DFT (LDA) gives tetragonal RhCu₂Al₆ intermetallic (I4/mmm) (P = 3 GPa) a calculated energy band gap of 0.0 eV.

WC predicts that tetragonal lanthanum iron cobalt silicide (La₂FeCoSi₂) (P-4m2) (under biaxial strain of -2.25% in the (001) plane) has a calculated energy band gap of 0.0 eV.

DFT (LDA) gives orthorhombic ordered GaP₀.₅As₀.₅ (Pmc2₁) (+1.2% strain applied along the [010] axis) a calculated energy band gap of 0.5 eV. Measurements on unstrained GaP0.5As0.5 (alloy, F-43m) find a band gap of 2.0 eV (300 K).

DFT-PBEsol gives Mn3Co3In2N2 (Pmmm) a calculated energy band gap of 0.0 eV.

RPBE predicts that tetragonal ordered W₀.₇₅Mo₀.₂₅O₃ (P4/mmm) (under biaxial strain of +2.4% in the (110) plane) (remark: doubtful: the gap is so narrow that the bands may be crossed or inverted) has a calculated energy band gap of 0.1 eV.

DFT-PBEsol predicts that monoclinic ordered In₀.₅Ga₀.₅P₀.₅Sb₀.₅ (Cm) has a calculated energy band gap of 0.0 eV.

HSE06@PBE gives rhombohedral indium oxide (R-3c) (P = 15 GPa) a calculated energy band gap of 3.2 eV. In experiments on In2O3 (corundum (α), R-3c) at ambient pressure, the optical gap is 3.7 eV.

HSE06@PBE gives orthorhombic iodine trifluoride (Cmc2₁) (+4.5% shear deformation between [001] and [010]) a calculated energy band gap of 3.2 eV.